First-principles data

| Compound | Symmetry | Theory | Result | measured |
|---|---|---|---|---|
| trigonal CaS2Tl2 | P-3m1, No. 164 | r2SCAN meta-GGA | total magnetic moment per atom 0.00 μB/atom | - |
| rhombohedral NiS6Ti3 | R-3, No. 148 | r2SCAN meta-GGA | V/N 17.2 Å3/atom | volume = 16.95 Å³/atom (diffraction) |